[DFT (r2SCAN)] Ga2Al4O9 in P-3c1, temperature: 300: LTC in the direction of easiest heat flow at 300 K from the phonon Boltzmann equation at the r2SCAN level = 17.69 W/(m K), isotope-pure κph at T = 300 K, averaged over directions (BTE, r2SCAN) = 15.75 W/(m K), four-phonon scattering rate of heat-carrying phonons normalized to their total rate at 300 K (Boltzmann equation, r2SCAN functional) = 3.3 %, phonon mean free path at 50% cumulative lattice thermal conductivity at 300 K (BTE, r2SCAN) = 84.1 nm, lattice thermal conductivity along the a axis at 300 K from the Boltzmann transport equation with r2SCAN = 14.56 W/(m K), lattice thermal cond. κ_latt ∥ b (T = 300 K, r2SCAN, Boltzmann eq.) = 14.56 W/(m K)
[r2SCAN+rVV10] AgP2 in P21/c, temperature: 300: LTC in the direction of easiest heat flow at 300 K from the phonon Boltzmann equation at the r2SCAN level = 1.54 W/(m K), isotope-pure κph at T = 300 K, averaged over directions (BTE, r2SCAN) = 1.14 W/(m K), four-phonon scattering rate of heat-carrying phonons normalized to their total rate at 300 K (Boltzmann equation, r2SCAN functional) = 15.0 %, phonon mean free path at 50% cumulative lattice thermal conductivity at 300 K (BTE, r2SCAN) = 12.5 nm, lattice thermal conductivity along the a axis at 300 K from the Boltzmann transport equation with r2SCAN = 0.79 W/(m K), lattice thermal cond. κ_latt ∥ b (T = 300 K, r2SCAN, Boltzmann eq.) = 1.15 W/(m K)
[DFT (r2SCAN)] Si19C4 in P-43n, temperature: 300: LTC in the direction of easiest heat flow at 300 K from the phonon Boltzmann equation at the r2SCAN level = 53.42 W/(m K), isotope-pure κph at T = 300 K, averaged over directions (BTE, r2SCAN) = 54.81 W/(m K), four-phonon scattering rate of heat-carrying phonons normalized to their total rate at 300 K (Boltzmann equation, r2SCAN functional) = 2.9 %, phonon mean free path at 50% cumulative lattice thermal conductivity at 300 K (BTE, r2SCAN) = 528.0 nm, lattice thermal conductivity along the a axis at 300 K from the Boltzmann transport equation with r2SCAN = 53.42 W/(m K), lattice thermal cond. κ_latt ∥ b (T = 300 K, r2SCAN, Boltzmann eq.) = 53.42 W/(m K)
[DFT (r2SCAN)] ZnPdO2 in P42/mmc, temperature: 300: LTC in the direction of easiest heat flow at 300 K from the phonon Boltzmann equation at the r2SCAN level = 41.96 W/(m K), isotope-pure κph at T = 300 K, averaged over directions (BTE, r2SCAN) = 36.83 W/(m K), four-phonon scattering rate of heat-carrying phonons normalized to their total rate at 300 K (Boltzmann equation, r2SCAN functional) = 10.7 %, phonon mean free path at 50% cumulative lattice thermal conductivity at 300 K (BTE, r2SCAN) = 57.2 nm, lattice thermal conductivity along the a axis at 300 K from the Boltzmann transport equation with r2SCAN = 41.96 W/(m K), lattice thermal cond. κ_latt ∥ b (T = 300 K, r2SCAN, Boltzmann eq.) = 41.96 W/(m K)
[DFT (r2SCAN)] CuBe18BSe16S4 in P-42m, temperature: 300: LTC in the direction of easiest heat flow at 300 K from the phonon Boltzmann equation at the r2SCAN level = 37.29 W/(m K), isotope-pure κph at T = 300 K, averaged over directions (BTE, r2SCAN) = 38.50 W/(m K), four-phonon scattering rate of heat-carrying phonons normalized to their total rate at 300 K (Boltzmann equation, r2SCAN functional) = 5.2 %, phonon mean free path at 50% cumulative lattice thermal conductivity at 300 K (BTE, r2SCAN) = 254.4 nm, lattice thermal conductivity along the a axis at 300 K from the Boltzmann transport equation with r2SCAN = 37.29 W/(m K), lattice thermal cond. κ_latt ∥ b (T = 300 K, r2SCAN, Boltzmann eq.) = 37.29 W/(m K)
[r2SCAN+rVV10] Pb2P2Se6 in R-3, temperature: 300: LTC in the direction of easiest heat flow at 300 K from the phonon Boltzmann equation at the r2SCAN level = 0.91 W/(m K), isotope-pure κph at T = 300 K, averaged over directions (BTE, r2SCAN) = 0.76 W/(m K), four-phonon scattering rate of heat-carrying phonons normalized to their total rate at 300 K (Boltzmann equation, r2SCAN functional) = 10.2 %, phonon mean free path at 50% cumulative lattice thermal conductivity at 300 K (BTE, r2SCAN) = 19.0 nm, lattice thermal conductivity along the a axis at 300 K from the Boltzmann transport equation with r2SCAN = 0.91 W/(m K), lattice thermal cond. κ_latt ∥ b (T = 300 K, r2SCAN, Boltzmann eq.) = 0.91 W/(m K)
[r2SCAN+rVV10] MgGa2SiP4 in I-42m, temperature: 300: LTC in the direction of easiest heat flow at 300 K from the phonon Boltzmann equation at the r2SCAN level = 31.34 W/(m K), isotope-pure κph at T = 300 K, averaged over directions (BTE, r2SCAN) = 30.58 W/(m K), four-phonon scattering rate of heat-carrying phonons normalized to their total rate at 300 K (Boltzmann equation, r2SCAN functional) = 6.0 %, phonon mean free path at 50% cumulative lattice thermal conductivity at 300 K (BTE, r2SCAN) = 315.5 nm, lattice thermal conductivity along the a axis at 300 K from the Boltzmann transport equation with r2SCAN = 31.34 W/(m K), lattice thermal cond. κ_latt ∥ b (T = 300 K, r2SCAN, Boltzmann eq.) = 31.34 W/(m K)
[DFT (r2SCAN)] 3C-silicon carbide, temperature: 300, grain: 20: LTC in the direction of easiest heat flow at 300 K from the phonon Boltzmann equation at the r2SCAN level = 491.65 W/(m K), isotope-pure κph at T = 300 K, averaged over directions (BTE, r2SCAN) = 571.85 W/(m K), four-phonon scattering rate of heat-carrying phonons normalized to their total rate at 300 K (Boltzmann equation, r2SCAN functional) = 1.0 %, phonon mean free path at 50% cumulative lattice thermal conductivity at 300 K (BTE, r2SCAN) = 516.0 nm, lattice thermal conductivity along the a axis at 300 K from the Boltzmann transport equation with r2SCAN = 491.65 W/(m K), lattice thermal cond. κ_latt ∥ b (T = 300 K, r2SCAN, Boltzmann eq.) = 491.65 W/(m K) [experimental value: thermal conductivity 5 W/(cm K) (3C, 298 K)]
[DFT (r2SCAN)] Mg30CdZnO32 in P4/mmm: LTC in the direction of easiest heat flow at 300 K from the phonon Boltzmann equation at the r2SCAN level = 21.61 W/(m K)
[DFT (r2SCAN)] ordered Mg0.25Zn0.75O in P-43m, temperature: 300: LTC in the direction of easiest heat flow at 300 K from the phonon Boltzmann equation at the r2SCAN level = 34.42 W/(m K), isotope-pure κph at T = 300 K, averaged over directions (BTE, r2SCAN) = 37.26 W/(m K), four-phonon scattering rate of heat-carrying phonons normalized to their total rate at 300 K (Boltzmann equation, r2SCAN functional) = 9.1 %, phonon mean free path at 50% cumulative lattice thermal conductivity at 300 K (BTE, r2SCAN) = 151.9 nm, lattice thermal conductivity along the a axis at 300 K from the Boltzmann transport equation with r2SCAN = 34.42 W/(m K), lattice thermal cond. κ_latt ∥ b (T = 300 K, r2SCAN, Boltzmann eq.) = 34.42 W/(m K)
[DFT (r2SCAN)] BeWN2 in R3m, temperature: 300: LTC in the direction of easiest heat flow at 300 K from the phonon Boltzmann equation at the r2SCAN level = 55.34 W/(m K), isotope-pure κph at T = 300 K, averaged over directions (BTE, r2SCAN) = 51.58 W/(m K), four-phonon scattering rate of heat-carrying phonons normalized to their total rate at 300 K (Boltzmann equation, r2SCAN functional) = 3.0 %, phonon mean free path at 50% cumulative lattice thermal conductivity at 300 K (BTE, r2SCAN) = 100.6 nm, lattice thermal conductivity along the a axis at 300 K from the Boltzmann transport equation with r2SCAN = 55.34 W/(m K), lattice thermal cond. κ_latt ∥ b (T = 300 K, r2SCAN, Boltzmann eq.) = 55.34 W/(m K)
[DFT (r2SCAN)] ZnAl2GeSb4 in I-42m, temperature: 300: LTC in the direction of easiest heat flow at 300 K from the phonon Boltzmann equation at the r2SCAN level = 27.27 W/(m K), isotope-pure κph at T = 300 K, averaged over directions (BTE, r2SCAN) = 27.68 W/(m K), four-phonon scattering rate of heat-carrying phonons normalized to their total rate at 300 K (Boltzmann equation, r2SCAN functional) = 13.2 %, phonon mean free path at 50% cumulative lattice thermal conductivity at 300 K (BTE, r2SCAN) = 909.1 nm, lattice thermal conductivity along the a axis at 300 K from the Boltzmann transport equation with r2SCAN = 27.27 W/(m K), lattice thermal cond. κ_latt ∥ b (T = 300 K, r2SCAN, Boltzmann eq.) = 27.27 W/(m K)
[r2SCAN+rVV10] Cs4Si4Te3Se7 in P213, temperature: 300: LTC in the direction of easiest heat flow at 300 K from the phonon Boltzmann equation at the r2SCAN level = 0.19 W/(m K), isotope-pure κph at T = 300 K, averaged over directions (BTE, r2SCAN) = 0.19 W/(m K), four-phonon scattering rate of heat-carrying phonons normalized to their total rate at 300 K (Boltzmann equation, r2SCAN functional) = 14.3 %, phonon mean free path at 50% cumulative lattice thermal conductivity at 300 K (BTE, r2SCAN) = 6.3 nm, lattice thermal conductivity along the a axis at 300 K from the Boltzmann transport equation with r2SCAN = 0.19 W/(m K), lattice thermal cond. κ_latt ∥ b (T = 300 K, r2SCAN, Boltzmann eq.) = 0.19 W/(m K)
[DFT (r2SCAN)] lithium triniobate (LiNb3O8) in P21/c: LTC in the direction of easiest heat flow at 300 K from the phonon Boltzmann equation at the r2SCAN level = 3.43 W/(m K)
[DFT (r2SCAN)] ordered Sr0.5Ca0.5TiPd2Sb2 in I-4, temperature: 300: LTC in the direction of easiest heat flow at 300 K from the phonon Boltzmann equation at the r2SCAN level = 2.54 W/(m K), isotope-pure κph at T = 300 K, averaged over directions (BTE, r2SCAN) = 2.52 W/(m K), four-phonon scattering rate of heat-carrying phonons normalized to their total rate at 300 K (Boltzmann equation, r2SCAN functional) = 8.0 %, phonon mean free path at 50% cumulative lattice thermal conductivity at 300 K (BTE, r2SCAN) = 32.5 nm, lattice thermal conductivity along the a axis at 300 K from the Boltzmann transport equation with r2SCAN = 2.46 W/(m K), lattice thermal cond. κ_latt ∥ b (T = 300 K, r2SCAN, Boltzmann eq.) = 2.46 W/(m K)
[DFT (r2SCAN)] Cu2GeO3 in Cmc21, temperature: 300: LTC in the direction of easiest heat flow at 300 K from the phonon Boltzmann equation at the r2SCAN level = 4.15 W/(m K), isotope-pure κph at T = 300 K, averaged over directions (BTE, r2SCAN) = 2.71 W/(m K), four-phonon scattering rate of heat-carrying phonons normalized to their total rate at 300 K (Boltzmann equation, r2SCAN functional) = 34.4 %, phonon mean free path at 50% cumulative lattice thermal conductivity at 300 K (BTE, r2SCAN) = 6.5 nm, lattice thermal conductivity along the a axis at 300 K from the Boltzmann transport equation with r2SCAN = 1.19 W/(m K), lattice thermal cond. κ_latt ∥ b (T = 300 K, r2SCAN, Boltzmann eq.) = 2.71 W/(m K)
[DFT (r2SCAN)] CaBeO2 in P3121, temperature: 300, grain: 20: LTC in the direction of easiest heat flow at 300 K from the phonon Boltzmann equation at the r2SCAN level = 10.57 W/(m K), isotope-pure κph at T = 300 K, averaged over directions (BTE, r2SCAN) = 9.44 W/(m K), four-phonon scattering rate of heat-carrying phonons normalized to their total rate at 300 K (Boltzmann equation, r2SCAN functional) = 3.7 %, phonon mean free path at 50% cumulative lattice thermal conductivity at 300 K (BTE, r2SCAN) = 47.1 nm, lattice thermal conductivity along the a axis at 300 K from the Boltzmann transport equation with r2SCAN = 8.77 W/(m K), lattice thermal cond. κ_latt ∥ b (T = 300 K, r2SCAN, Boltzmann eq.) = 8.77 W/(m K)
[DFT (r2SCAN)] AuAlO2 in R-3m, temperature: 300: LTC in the direction of easiest heat flow at 300 K from the phonon Boltzmann equation at the r2SCAN level = 40.54 W/(m K), isotope-pure κph at T = 300 K, averaged over directions (BTE, r2SCAN) = 38.79 W/(m K), four-phonon scattering rate of heat-carrying phonons normalized to their total rate at 300 K (Boltzmann equation, r2SCAN functional) = 12.1 %, phonon mean free path at 50% cumulative lattice thermal conductivity at 300 K (BTE, r2SCAN) = 47.5 nm, lattice thermal conductivity along the a axis at 300 K from the Boltzmann transport equation with r2SCAN = 40.54 W/(m K), lattice thermal cond. κ_latt ∥ b (T = 300 K, r2SCAN, Boltzmann eq.) = 40.54 W/(m K)
[DFT (r2SCAN)] Ag2CuSbS4 in I-42m, temperature: 300 (remark: without scattering by electrons): LTC in the direction of easiest heat flow at 300 K from the phonon Boltzmann equation at the r2SCAN level = 1.08 W/(m K), isotope-pure κph at T = 300 K, averaged over directions (BTE, r2SCAN) = 0.96 W/(m K), lattice thermal conductivity along the a axis at 300 K from the Boltzmann transport equation with r2SCAN = 1.08 W/(m K), lattice thermal cond. κ_latt ∥ b (T = 300 K, r2SCAN, Boltzmann eq.) = 1.08 W/(m K), lattice thermal conductivity along [001] at 300 K obtained by solving the BTE with r2SCAN force constants = 0.71 W/(m K)
[r2SCAN+rVV10] ordered Hg0.5Cd0.25Zn0.25Te in P-42m, temperature: 300: LTC in the direction of easiest heat flow at 300 K from the phonon Boltzmann equation at the r2SCAN level = 0.99 W/(m K), isotope-pure κph at T = 300 K, averaged over directions (BTE, r2SCAN) = 0.88 W/(m K), relative weight of four-phonon processes in the scattering of heat-conducting phonons at 300 K from r2SCAN with van der Waals interactions = 38 %, phonon mean free path at 50% cumulative lattice thermal conductivity at 300 K (BTE, r2SCAN) = 9.7 nm, lattice thermal conductivity along the a axis at 300 K from the Boltzmann transport equation with r2SCAN = 0.99 W/(m K), lattice thermal cond. κ_latt ∥ b (T = 300 K, r2SCAN, Boltzmann eq.) = 0.99 W/(m K)
[DFT (r2SCAN)] NiAs-type BaO in P63/mmc: LTC in the direction of easiest heat flow at 300 K from the phonon Boltzmann equation at the r2SCAN level = 4.99 W/(m K)
[r2SCAN+rVV10] ZnBeSe2 in I-42d, temperature: 300: LTC in the direction of easiest heat flow at 300 K from the phonon Boltzmann equation at the r2SCAN level = 18.82 W/(m K), isotope-pure κph at T = 300 K, averaged over directions (BTE, r2SCAN) = 20.02 W/(m K), four-phonon scattering rate of heat-carrying phonons normalized to their total rate at 300 K (Boltzmann equation, r2SCAN functional) = 8.1 %, phonon mean free path at 50% cumulative lattice thermal conductivity at 300 K (BTE, r2SCAN) = 176.7 nm, lattice thermal conductivity along the a axis at 300 K from the Boltzmann transport equation with r2SCAN = 18.82 W/(m K), lattice thermal cond. κ_latt ∥ b (T = 300 K, r2SCAN, Boltzmann eq.) = 18.82 W/(m K)
[DFT (r2SCAN)] SrB2C8 in C2/c, temperature: 300: LTC in the direction of easiest heat flow at 300 K from the phonon Boltzmann equation at the r2SCAN level = 82.24 W/(m K), isotope-pure κph at T = 300 K, averaged over directions (BTE, r2SCAN) = 57.13 W/(m K), four-phonon scattering rate of heat-carrying phonons normalized to their total rate at 300 K (Boltzmann equation, r2SCAN functional) = 4.8 %, phonon mean free path at 50% cumulative lattice thermal conductivity at 300 K (BTE, r2SCAN) = 40.8 nm, lattice thermal conductivity along the a axis at 300 K from the Boltzmann transport equation with r2SCAN = 65.72 W/(m K), lattice thermal cond. κ_latt ∥ b (T = 300 K, r2SCAN, Boltzmann eq.) = 82.24 W/(m K)
[DFT (r2SCAN)] LiInSb4 in Pnma, temperature: 300: LTC in the direction of easiest heat flow at 300 K from the phonon Boltzmann equation at the r2SCAN level = 1.96 W/(m K), isotope-pure κph at T = 300 K, averaged over directions (BTE, r2SCAN) = 0.96 W/(m K), four-phonon scattering rate of heat-carrying phonons normalized to their total rate at 300 K (Boltzmann equation, r2SCAN functional) = 20.3 %, phonon mean free path at 50% cumulative lattice thermal conductivity at 300 K (BTE, r2SCAN) = 12.5 nm, lattice thermal conductivity along the a axis at 300 K from the Boltzmann transport equation with r2SCAN = 0.53 W/(m K), lattice thermal cond. κ_latt ∥ b (T = 300 K, r2SCAN, Boltzmann eq.) = 1.96 W/(m K)
[r2SCAN+rVV10] Cs2Tl2PdSn2Te9 in Fmmm, temperature: 300: LTC in the direction of easiest heat flow at 300 K from the phonon Boltzmann equation at the r2SCAN level = 0.47 W/(m K), isotope-pure κph at T = 300 K, averaged over directions (BTE, r2SCAN) = 0.35 W/(m K), four-phonon scattering rate of heat-carrying phonons normalized to their total rate at 300 K (Boltzmann equation, r2SCAN functional) = 21.4 %, phonon mean free path at 50% cumulative lattice thermal conductivity at 300 K (BTE, r2SCAN) = 2.9 nm, lattice thermal conductivity along the a axis at 300 K from the Boltzmann transport equation with r2SCAN = 0.27 W/(m K), lattice thermal cond. κ_latt ∥ b (T = 300 K, r2SCAN, Boltzmann eq.) = 0.30 W/(m K)
[DFT (r2SCAN)] vanadium monosulfide (VS) in P63/mmc, temperature: 300 (remark: without scattering by spins): LTC in the direction of easiest heat flow at 300 K from the phonon Boltzmann equation at the r2SCAN level = 26.65 W/(m K), isotope-pure κph at T = 300 K, averaged over directions (BTE, r2SCAN) = 23.05 W/(m K), lattice thermal conductivity along the a axis at 300 K from the Boltzmann transport equation with r2SCAN = 21.10 W/(m K), lattice thermal cond. κ_latt ∥ b (T = 300 K, r2SCAN, Boltzmann eq.) = 21.10 W/(m K), lattice thermal conductivity along [001] at 300 K obtained by solving the BTE with r2SCAN force constants = 26.65 W/(m K)
[DFT (r2SCAN)] ZnGa2TiN4 in I-42m, temperature: 300: LTC in the direction of easiest heat flow at 300 K from the phonon Boltzmann equation at the r2SCAN level = 60.40 W/(m K), isotope-pure κph at T = 300 K, averaged over directions (BTE, r2SCAN) = 64.13 W/(m K), four-phonon scattering rate of heat-carrying phonons normalized to their total rate at 300 K (Boltzmann equation, r2SCAN functional) = 3.7 %, phonon mean free path at 50% cumulative lattice thermal conductivity at 300 K (BTE, r2SCAN) = 233.0 nm, lattice thermal conductivity along the a axis at 300 K from the Boltzmann transport equation with r2SCAN = 60.40 W/(m K), lattice thermal cond. κ_latt ∥ b (T = 300 K, r2SCAN, Boltzmann eq.) = 60.40 W/(m K)
[DFT (r2SCAN)] MgBeMn2Ga3AlMo3O16 in P3m1, temperature: 300 (remark: without scattering by spins): LTC in the direction of easiest heat flow at 300 K from the phonon Boltzmann equation at the r2SCAN level = 12.14 W/(m K), isotope-pure κph at T = 300 K, averaged over directions (BTE, r2SCAN) = 11.10 W/(m K), lattice thermal conductivity along the a axis at 300 K from the Boltzmann transport equation with r2SCAN = 12.14 W/(m K), lattice thermal cond. κ_latt ∥ b (T = 300 K, r2SCAN, Boltzmann eq.) = 12.14 W/(m K), lattice thermal conductivity along [001] at 300 K obtained by solving the BTE with r2SCAN force constants = 8.65 W/(m K)
[DFT (r2SCAN)] aluminum tantalate (AlTaO4) in I41md, temperature: 300: LTC in the direction of easiest heat flow at 300 K from the phonon Boltzmann equation at the r2SCAN level = 11.04 W/(m K), isotope-pure κph at T = 300 K, averaged over directions (BTE, r2SCAN) = 10.90 W/(m K), four-phonon scattering rate of heat-carrying phonons normalized to their total rate at 300 K (Boltzmann equation, r2SCAN functional) = 4.8 %, phonon mean free path at 50% cumulative lattice thermal conductivity at 300 K (BTE, r2SCAN) = 38.8 nm, lattice thermal conductivity along the a axis at 300 K from the Boltzmann transport equation with r2SCAN = 11.04 W/(m K), lattice thermal cond. κ_latt ∥ b (T = 300 K, r2SCAN, Boltzmann eq.) = 11.04 W/(m K) [experimental value: AlTaO4 (C2/m): thermal conductivity 3.9 W/(m K) (polycrystal, 94.5% dense, 298 K, laser flash with DSC heat capacity)]
[DFT (r2SCAN)] tungsten trioxide (WO3) in Aea2, temperature: 300: LTC in the direction of easiest heat flow at 300 K from the phonon Boltzmann equation at the r2SCAN level = 8.16 W/(m K), isotope-pure κph at T = 300 K, averaged over directions (BTE, r2SCAN) = 4.52 W/(m K), four-phonon scattering rate of heat-carrying phonons normalized to their total rate at 300 K (Boltzmann equation, r2SCAN functional) = 6.8 %, phonon mean free path at 50% cumulative lattice thermal conductivity at 300 K (BTE, r2SCAN) = 19.4 nm, lattice thermal conductivity along the a axis at 300 K from the Boltzmann transport equation with r2SCAN = 8.16 W/(m K), lattice thermal cond. κ_latt ∥ b (T = 300 K, r2SCAN, Boltzmann eq.) = 2.41 W/(m K)
[r2SCAN+rVV10] Bi4CoRh3Te4 in R3, temperature: 300: LTC in the direction of easiest heat flow at 300 K from the phonon Boltzmann equation at the r2SCAN level = 10.25 W/(m K), isotope-pure κph at T = 300 K, averaged over directions (BTE, r2SCAN) = 9.88 W/(m K), four-phonon scattering rate of heat-carrying phonons normalized to their total rate at 300 K (Boltzmann equation, r2SCAN functional) = 2.5 %, phonon mean free path at 50% cumulative lattice thermal conductivity at 300 K (BTE, r2SCAN) = 130.1 nm, lattice thermal conductivity along the a axis at 300 K from the Boltzmann transport equation with r2SCAN = 9.57 W/(m K), lattice thermal cond. κ_latt ∥ b (T = 300 K, r2SCAN, Boltzmann eq.) = 9.57 W/(m K)
[DFT (r2SCAN)] NiPd3O8 in P4332, temperature: 300: LTC in the direction of easiest heat flow at 300 K from the phonon Boltzmann equation at the r2SCAN level = 54.43 W/(m K), isotope-pure κph at T = 300 K, averaged over directions (BTE, r2SCAN) = 59.93 W/(m K), four-phonon scattering rate of heat-carrying phonons normalized to their total rate at 300 K (Boltzmann equation, r2SCAN functional) = 2.0 %, phonon mean free path at 50% cumulative lattice thermal conductivity at 300 K (BTE, r2SCAN) = 307.5 nm, lattice thermal conductivity along the a axis at 300 K from the Boltzmann transport equation with r2SCAN = 54.43 W/(m K), lattice thermal cond. κ_latt ∥ b (T = 300 K, r2SCAN, Boltzmann eq.) = 54.43 W/(m K)